Formula; Space group; Case; Functional; Result; experiment
ordered Sn0.5Ge0.5O; P4/nmm, No. 129; -1.5% (001) biaxial strain; r²SCAN+rVV10; "lattice constant a 3.626 Å; lattice constant c 9.144 Å; density 6.168 g/cm³; mean distance to the nearest neighbour 2.125 Å; shortest distance from Sn to its first shell of neighbours 2.180 Å; longest distance from Sn to its first shell of neighbours 2.180 Å"; -
cubic perovskite BaGeO3; -; initial space group: Pm-3m; r2SCAN; "lattice constant a 3.921 Å; density 7.108 g/cm³; mean distance to the nearest neighbour 2.123 Å; shortest distance from Ba to another atom 2.772 Å"; BaGeO3 (hexagonal): density 4.73 g/cm³
CsGaOSe; Pmm2, No. 25; at a pressure of 1.5 GPa; PBEsol; "lattice constant a 3.376 Å; lattice constant b 3.959 Å; lattice constant c 7.224 Å; density 5.119 g/cm³; mean distance to the nearest neighbour 2.269 Å; shortest distance from Se to its first shell of neighbours 2.405 Å"; -
WO3; Cmcm, No. 63; -; PBE; "lattice constant a 5.512 Å; lattice constant b 5.537 Å; lattice constant c 7.537 Å; density 6.694 g/cm³; mean distance to the nearest neighbour 1.823 Å; shortest distance from O to its first shell of neighbours 1.794 Å"; WO3 (P21/c): density 7.16 g/cm³
CdI2-type NiO2; -; +0.75% (0001) biaxial strain; PBE+D3(BJ); "lattice constant a 2.839 Å; density 4.949 g/cm³; mean distance to the nearest neighbour 1.887 Å; shortest distance from O to its first shell of neighbours 1.887 Å; longest distance from O to its first shell of neighbours 1.887 Å; strain normal to the (0001) plane -0.826 %"; -
ordered Mn3Sn0.5Ge0.5C; P4/mmm, No. 123; -; PBE; "lattice constant a 3.839 Å; lattice constant c 7.684 Å; density 7.990 g/cm³; mean distance to the nearest neighbour 2.073 Å"; -
MoSTe; R3m, No. 160; -; PBE+D3(BJ); "lattice constant a 3.264 Å; lattice constant c 19.29 Å; density 7.154 g/cm³; mean distance to the nearest neighbour 2.520 Å"; -
CuCo2AlO4; C2/m, No. 12; at a pressure of 6 GPa; PBE; "lattice constant a 11.62 Å; lattice constant b 2.842 Å; lattice constant c 4.900 Å; density 5.645 g/cm³; mean distance to the nearest neighbour 1.887 Å; change in volume -3.242 %"; -
Rb2V8O17; C2/m, No. 12; -; PBE+U; "lattice constant a 16.06 Å; lattice constant b 3.887 Å; lattice constant c 11.93 Å; β of the conventional cell 97.00 °"; -
β-TaNO; P21/c; -3.6% uniaxial strain along [001]; PBE; "lattice constant a 5.031 Å; lattice constant b 5.118 Å; lattice constant c 5.034 Å; density 10.96 g/cm³; mean distance to the nearest neighbour 2.043 Å; shortest distance from N to its first shell of neighbours 2.059 Å"; TaNO (baddeleyite (monoclinic), P21/c): a = 4.967, b = 5.035, c = 5.183 Å (300 K, powder XRD, on the paper's own axes)
In2GaN3; Cm; -; PBE; "lattice constant a 12.76 Å; lattice constant b 3.447 Å; lattice constant c 8.205 Å; density 6.503 g/cm³; mean distance to the nearest neighbour 2.056 Å; β of the conventional cell 104.8 °"; -
PdSn4; Ccce, No. 68; -; PBE; "lattice constant a 6.540 Å; lattice constant b 11.67 Å; lattice constant c 6.530 Å; density 7.749 g/cm³; mean distance to the nearest neighbour 2.826 Å; shortest distance from Pd to its first shell of neighbours 2.826 Å"; a = 6.442, b = 11.445, c = 6.389 Å (diffraction, on the paper's own axes)